DFT results

crystal & symmetry & system & functional & remark & result & measured \\
\hline
VTaO$_{4}$ (vanadium tantalum oxide) & Pnc2 & - & PBEsol & - & mass per unit volume 7.632 g cm⁻³; average nearest-neighbor distance ⟨d$_{NN}$⟩ 1.951 Å; cell length a 5.007 Å; b-axis lattice constant 4.608 Å; unit-cell parameter c 5.580 Å; mean bond length between the V site and its 6 nearest neighbours 1.998 Å & - \\
PbSiCSe & R3m & at 2 GPa & HSE06 & - & computed electronic band gap 1.28 eV & - \\
intermetallic Cu$_{6}$GaBi & P$\bar{6}$m2 & - & PET-OMat-S (machine-learned potential) & - & average volume per atom 14.5 Å3/atom & - \\
In3Al5Sb8 & Cm & - & PBEsol & - & average volume per atom 31.1 Å3/atom & - \\
ScTaP$_{2}$ (scandium tantalum phosphide) & P$\bar{6}$m2 & P-6m2 order with 5% unlike pairs & PBEsol & - & mass per unit volume 7.012 g cm⁻³; average nearest-neighbor distance ⟨d$_{NN}$⟩ 2.539 Å; cell length a 3.624 Å; unit-cell parameter c 23.97 Å & - \\
Zn$_{3}$HgTe$_{4}$ (zinc mercury telluride) & P6$_{3}$mc & - & PBEsol & - & directionally averaged hole effective mass (harmonic mean) 0.148 m₀; G$_{H}$ 20.60 GPa; VRH-averaged elastic modulus E 54.01 GPa; C11 76.39 GPa; C12 36.60 GPa & - \\
delta′-Ti$_{2}$N & - & +1.5% biaxial strain in the (001) plane & GFN1-xTB (tight binding) & - & average volume per atom 12.3 Å3/atom & unstrained Ti2N (I41/amd): volume = 12.58 Å³/atom (diffraction) \\
Sr$_{2}$TiSnO$_{6}$ (strontium titanium tin oxide) & P4/mmm & - & rigid-ion Morse (force field) & - & average volume per atom 12.8 Å3/atom & - \\
Mn2SnTiO6 & R3 & - & MACE-MPA-0 (machine-learned potential) & - & C44 60.86 GPa; Poisson's ratio (Hill) 0.325; polycrystalline longitudinal elastic wave velocity v$_{l}$ 6.924 km/s; shear sound speed (polycrystalline) 3.525 km/s; θ$_{D}$^el 515.0 K & - \\
trigonal Te & P3121 & - & PBE & - & lowest Γ-point phonon frequency excluding acoustic modes (imaginary reported as negative) 81.36 cm⁻¹ & - \\
intermetallic Co$_{2}$GaAl$_{2}$ & P3m1 & - & PBEsol & - & formation enthalpy -0.42 eV per atom & - \\
CsLiBi$_{2}$O$_{6}$ (cesium lithium bismuth oxide) & R3 & - & PBEsol & - & average volume per atom 14.9 Å3/atom & - \\
BaSrTi$_{2}$O$_{6}$ (barium strontium titanium oxide) & Pmm2 & -0.5% biaxial strain in the (100) plane & rigid-ion Morse (force field) & doubtful & energy difference ΔE with respect to the unstrained lattice 0.461 meV atom⁻¹; ⟨σ$_{∥}$⟩ (tension positive) -1.207 GPa & - \\
rock-salt NdTe & - & - & HSE06 & - & computed electronic band gap 0.00 eV & - \\
KLaHf2O6 & Fm-3m & - & PBE & - & formation enthalpy -3.22 eV per atom & - \\
SnGeSb4Se8 & R-3m & - & rVV10 & - & mass per unit volume 5.632 g cm⁻³; average nearest-neighbor distance ⟨d$_{NN}$⟩ 2.893 Å; cell length a 4.141 Å; unit-cell parameter c 78.03 Å; avg. 1NN shell distance (Se site) 2.956 Å & - \\
Fe$_{6}$SnAs (iron tin arsenide) & P$\bar{6}$m2 & -3% biaxial strain in the (0001) plane & SCAN & - & near-Fermi-level density of states (DOS, window half-width ≈ 0.2 eV) 0.521 states/eV per atom; electron spin polarization in an energy window around E$_{F}$ -23.95 %; maximum local spin moment 2.640 Bohr magnetons & - \\
intermetallic Co$_{3}$Cu & P$\bar{3}$m1 & +0.75% biaxial strain in the (11-20) plane & PBEsol & - & near-Fermi-level density of states (DOS, window half-width ≈ 0.2 eV) 0.777 states/eV per atom; electron spin polarization in an energy window around E$_{F}$ -57.85 %; maximum local spin moment 1.572 Bohr magnetons; energy difference ΔE with respect to the unstrained lattice 1.490 meV atom⁻¹; ⟨σ$_{∥}$⟩ (tension positive) 2.953 GPa & - \\
NaYS2 & R-3m & - & PBEsol & - & average volume per atom 22.1 Å3/atom & volume = 22.49 Å³/atom (302 K, diffraction) \\
GePbC & P3m1 & - & PBEsol & - & density of states at the Fermi energy 0.374 states/eV per atom & - \\
Ta2MoVC4 & C2/m & +2% biaxial strain in the (001) plane, other dimensions held & r2SCAN & - & average nearest-neighbor distance ⟨d$_{NN}$⟩ 2.178 Å; d$_{min}$(C–first shell) 2.162 Å; distance from C to its farthest first-shell neighbor 2.249 Å & - \\
YBiSbO$_{4}$Br & I4/mmm & +1.5% biaxial strain in the (001) plane, other dimensions held & PBEsol & - & energy difference ΔE with respect to the unstrained lattice 6.184 meV atom⁻¹; ⟨σ$_{∥}$⟩ (tension positive) 3.916 GPa & - \\
ZrSnPtSe$_{6}$ (zirconium tin platinum selenide) & R3 & +1.6% biaxial strain in the (0001) plane & rev-vdW-DF2 & - & average volume per atom 25.1 Å3/atom & - \\
Ti4O7Te & Pmm2 & - & MACE-MPA-0 (machine-learned potential) & - & lowest Γ-point phonon frequency excluding acoustic modes (imaginary reported as negative) 32.26 cm⁻¹ & - \\